Computed values

SevenNet-l3i5+D3(BJ) (machine-learned potential) predicts that tungsten disulfide in P63/mmc, #194 has a formation energy of -0.97 eV per atom. Experiment gives it a formation enthalpy of -259.4 kJ/mol, or -0.8962 eV/atom (C7, 298.15 K).

HSE06@PBE gives SnPtS4 in Imma, #74 a calculated widest gap near the Fermi level of 1.557 eV and a calculated gap between filled and empty levels of 1.557 eV.

DFT-PBEsol predicts that a neutral P vacancy (next to 1 Al, 1 Ga and 2 In) in InGaAlP3 in Cm (under +1.6% of biaxial strain in the (100) plane (on the ordered crystal's own axes), 36-atom cell) (remark: doubtful) has a net spin moment of the cell of 0.441 μB and a largest spin moment on one atom of 0.061 μB.

DFT-PBEsol gives a Ti-for-vanadium substitution (Ti_V) in BVS4 in I-4, #82 (substitution level 1/5) a substitution energy of -0.17 eV.

DFT-PBE gives Ga6PNAs4 in Cm an energy of mixing from Ga3PAs2 and Ga3NAs2 in the Cm structure of 15.96 meV/atom.

B3LYP gives BaPbS2O6 in P21/m, #11 a calculated band gap of 5.29 eV.

DFT-r2SCAN gives GaAl2As3 in Imm2, #44 a lattice constant a of 4.014 Å, a lattice constant b of 12.04 Å, a lattice constant c of 5.671 Å, a density of 4.223 g/cm³, a mean distance to the nearest neighbour of 2.456 Å and a shortest distance between two atoms of 2.455 Å.

DFT-PBE gives aluminum antimonide in F-43m, #216 a highest zone-centre vibration of the computed cell of 328.4 cm⁻¹.

DFT-r2SCAN gives MgCd2Hg3Te6 in P3m1 a lattice constant a of 4.639 Å and a lattice constant c of 22.63 Å.

HSE06@PBE predicts that a neutral vacancy on the O sublattice (V_O) (next to 4 Ga) in α-Ga4GeO8 (26-atom simulation cell) has a calculated widest gap near the Fermi level of 2.829 eV and a calculated gap between filled and empty levels of 2.829 eV.

DFT (LDA) gives a neutral vacancy on the Te sublattice (V_Te) (next to 3 Bi and 3 Ge) in a sheet of GeBiSbTe4 (28-atom simulation cell) a height between the outermost atoms of 10.94 Å, a mean outward shift of the defect site's first shell of neighbours of -0.076 Å and a largest shift of a host atom of 0.208 Å.

SevenNet-l3i5 (machine-learned potential) gives HfO2 in Pca21 a volume of 11.3 Å³ per atom. In experiments on HfO2 (P21/c), the volume is 11.53 Å³/atom (diffraction).

PBEsol+U gives a neutral vacancy on the O sublattice (V_O) in a sheet of nickel dioxide (-1.5% in-plane biaxial strain, 36-atom supercell) (remark: doubtful) an electron affinity of 7.20 eV.

DFT-r2SCAN gives O substituting for N (site 4 of 8) in Hf5Zr2NbN8 in Pm (12.5% O) a density of states within about 0.4 eV of the Fermi level of 0.284 states/eV per atom.

PBE+D3(BJ) gives a neutral Sn-on-Se antisite (Sn_Se) (next to 3 Pt) in SnPtSe4 in P-3m1, #164 (24-atom simulation cell) (remark: doubtful: it relaxed to a cell whose proportions differ from the given one's by over 8%) a density of states within about 0.4 eV of the Fermi level of 0.332 states/eV per atom.

MACE-MPA-0 (machine-learned potential) predicts that ZrP2 in Pnma has a volume of 16.2 Å³ per atom. In experiments on it, the volume is 16.69 Å³/atom (diffraction).